compound; symmetry; system; theory; result; experiment
Au4InSn; C2; +1.6% biaxial strain in the (001) plane; DFT (PBEsol); "lattice parameter along the a axis 8.846 Å; b-axis lattice constant 4.997 Å; unit-cell parameter c 6.328 Å; volumetric mass density 14.61 g cm⁻³; nearest-neighbor distance averaged over all atoms 2.887 Å; shortest bond length from Au to its first coordination sphere 2.880 Å"; -
NiPt₅Co₂Si₈; Cm; +1% [100] uniaxial strain; DFT (PBEsol); "lattice parameter along the a axis 11.86 Å; b-axis lattice constant 6.880 Å; unit-cell parameter c 5.348 Å; volumetric mass density 10.48 g cm⁻³; nearest-neighbor distance averaged over all atoms 2.322 Å; shortest bond length from Ni to its first coordination sphere 2.345 Å"; -
MoW₃S₂Te₆; Pm; -; r2SCAN+D3(BJ); "lattice parameter along the a axis 6.257 Å; b-axis lattice constant 3.385 Å; unit-cell parameter c 13.77 Å; volumetric mass density 8.412 g cm⁻³; nearest-neighbor distance averaged over all atoms 2.588 Å; conventional-cell β 90.03 degrees"; -
Zr₂LaNaO₆; I4̄2m; -; r2SCAN meta-GGA; "lattice parameter along the a axis 5.701 Å; unit-cell parameter c 8.346 Å; volumetric mass density 5.391 g cm⁻³; nearest-neighbor distance averaged over all atoms 2.182 Å"; -
ZnCdSeTe; R3m; (0001) in-plane biaxial strain of -0.8%; DFT (PBE); "lattice parameter along the a axis 4.333 Å; unit-cell parameter c 21.48 Å; volumetric mass density 5.483 g cm⁻³; nearest-neighbor distance averaged over all atoms 2.571 Å; shortest bond length from Te to its first coordination sphere 2.660 Å; largest Te–ligand distance in the first coordination shell 2.842 Å"; -
thorium(IV) selenide; Pnma; -; r2SCAN meta-GGA; "lattice parameter along the a axis 7.627 Å; b-axis lattice constant 4.459 Å; unit-cell parameter c 9.103 Å; volumetric mass density 8.367 g cm⁻³; nearest-neighbor distance averaged over all atoms 2.991 Å"; a = 7.61, b = 4.42, c = 9.064 Å (diffraction, on the paper's own axes), density = 8.5 g/cm³ (PbCl2 type, X-ray density, X-ray diffraction)
Fe₂Ca₅Sb₆; Pbam; -; DFT (PBE); "lattice parameter along the a axis 12.23 Å; b-axis lattice constant 14.02 Å; unit-cell parameter c 4.371 Å"; -
corundum-type diindium trioxide; -; (0001) in-plane biaxial strain of +3.6%; DFT (PBE); "lattice parameter along the a axis 5.781 Å; unit-cell parameter c 14.28 Å; volumetric mass density 6.694 g cm⁻³; nearest-neighbor distance averaged over all atoms 2.198 Å; shortest bond length from O to its first coordination sphere 2.198 Å; largest O–ligand distance in the first coordination shell 2.321 Å"; "unstrained In2O3 (corundum type, R-3c): density = 7.31 g/cm³ (calculated from cell); unstrained In2O3 (α, corundum, R-3c): a = 5.487, c = 14.51 Å"
Cd₄CoPr; Pmma; -; DFT (PBE); "lattice parameter along the a axis 8.411 Å; b-axis lattice constant 4.357 Å; unit-cell parameter c 7.271 Å"; -
Hf₂SrCaO₆; P4/mmm; -; DFT (PBEsol); "lattice parameter along the a axis 5.769 Å; unit-cell parameter c 4.079 Å; volumetric mass density 7.104 g cm⁻³; nearest-neighbor distance averaged over all atoms 2.208 Å"; -
Na₆Cl₅I; Cmmm; -; DFT (PBEsol); "lattice parameter along the a axis 5.793 Å; b-axis lattice constant 17.17 Å; unit-cell parameter c 5.784 Å; volumetric mass density 2.552 g cm⁻³; nearest-neighbor distance averaged over all atoms 2.796 Å; shortest bond length from I to its first coordination sphere 2.892 Å"; -
NiPt₃Ti₄Ge₄; R3m; (0001) in-plane biaxial strain of +1.5%; r2SCAN meta-GGA; "lattice parameter along the a axis 4.216 Å; unit-cell parameter c 40.30 Å; volumetric mass density 9.040 g cm⁻³; nearest-neighbor distance averaged over all atoms 2.525 Å; shortest bond length from Ni to its first coordination sphere 2.404 Å; largest Ni–ligand distance in the first coordination shell 2.543 Å"; -